First-principles data

According to DFT-HSE06, CsRbMg2F6 (space group Fm-3m, no. 225) has a theoretical band-gap energy of 9.03 eV.
At the DFT-r2SCAN level, KCuMo2O8 (space group C2/m, no. 12) shows a net magnetization of 0.00 Bohr magnetons per atom.
At the DFT-r2SCAN level, XA-type Fe2NiAl shows a largest atom-resolved magnetic moment of 2.86 Bohr magnetons, a magnetization of 1.27 T, an abs(P(E_F)) of 25 % and an energy advantage of parallel spin alignment over the best alternative arrangement of 83 meV per magnetic atom. In experiments on Fe2NiAl (F-43m), the saturation moment per atom is 1.115 μB (inverse Heusler, Hg2CuTi type, SQUID magnetometry).
According to DFT-r2SCAN, BiZnO2Cl (space group P4mm, no. 99) has a formation energy of -1.47 eV atom⁻¹.
According to DFT-r2SCAN, Li7Lu3Cu2As6 (space group P-3m1, no. 164) has a volumetric mass density of 6.49 g/cm^3, a signed distance to the hull of all other phases (positive above) of 11 meV per atom and an E_coh per atom of 3.72 eV atom⁻¹.
At the DFT-r2SCAN level, Cu2NiSn3S8 (space group R-3m, no. 166) shows a largest atom-resolved magnetic moment of 1.41 Bohr magnetons, a magnetization of 0.00 T and an energy advantage of parallel spin alignment over the best alternative arrangement of -26 meV per magnetic atom.
According to DFT-r2SCAN, boron carbide (B13C2) has a mean atomic volume of 7.4 Å³/atom.
According to DFT-PBE, Zr8Fe3Sb (space group P422, no. 89) has a formation energy of -0.23 eV atom⁻¹.
At the DFT-r2SCAN level, Pd5Sn3 (space group P63/mcm) shows a net magnetization of 0.00 Bohr magnetons per atom.
At the DFT-r2SCAN level, LuTaO4 (space group P2_12_12, no. 18) shows a theoretical band-gap energy of 3.62 eV.
At the r2SCAN+D4 level, PH3Cl2 (space group R-3m, no. 166) shows a mean atomic volume of 18.3 Å³/atom.
According to DFT-PBE, TlAlF4 (space group I-42m, no. 121) has a mean atomic volume of 21.2 Å³/atom. In experiments on TlAlF4 (P4/mmm), the volume is 14.36 Å³/atom (diffraction).
At the DFT-r2SCAN level, elpasolite Rb2NaAlF6 (space group Fm-3m) shows a shear modulus of 29.9 GPa and a Young's modulus of 74.8 GPa.
According to r2SCAN+rVV10, Fe2CoPt (space group Fm-3m, no. 225) has a theoretical band-gap energy of 0.00 eV.
At the r2SCAN+rVV10 level, MnOF (space group Pmmn, no. 59) shows a mean atomic volume of 10.8 Å³/atom.
According to DFT-r2SCAN, Rb4Sc5S10 (space group C2/m, no. 12) has a volumetric mass density of 3.07 g/cm^3, an E_coh per atom of 4.71 eV atom⁻¹ and an electronic DOS g(E_F) of 0.27 per eV per atom.
At the r2SCAN+rVV10 level, La2O(CN2)2 (space group C2/c) shows a theoretical direct gap E_g^dir of 3.84 eV.
At the PBE+U level, Ba2BiCoO6 (space group I4/mmm) shows a formation energy of -1.98 eV atom⁻¹.
According to DFT-r2SCAN, ZnAl2Se4 (space group I-42m) has a formation energy of -0.98 eV atom⁻¹.
According to PBEsol+DMFT at 600 K, SrCrO2 (space group P4/mmm, no. 123) (double counting: following, kelvin: 600) has a magnetic-ion contribution to the states at the poorer edge of the DMFT gap (0 if there is no gap or a wide band sets it) of 69 %.
At the DFT-r2SCAN level, Fe(OH)2F (space group Cc) shows a volumetric mass density of 3.37 g/cm^3, a signed distance to the hull of all other phases (positive above) of 32 meV per atom and an E_coh per atom of 4.20 eV atom⁻¹.
According to PBEsol+U+V (U and V by linear response), K2NiF5 (space group P4/mmm, no. 123) (element: Ni) has a largest magnetic moment on any atom calculated with PBEsol+U+V of 0.87 Bohr magnetons.
At the r2SCAN+U level, tetragonal SrCrO3 shows a volumetric mass density of 5.60 g/cm^3, a signed distance to the hull of all other phases (positive above) of 44 meV per atom and an electronic DOS g(E_F) of 0.40 per eV per atom.
According to DFT-r2SCAN, Zr2TaB6 (space group P6/mmm) has a net magnetization of 0.00 Bohr magnetons per atom.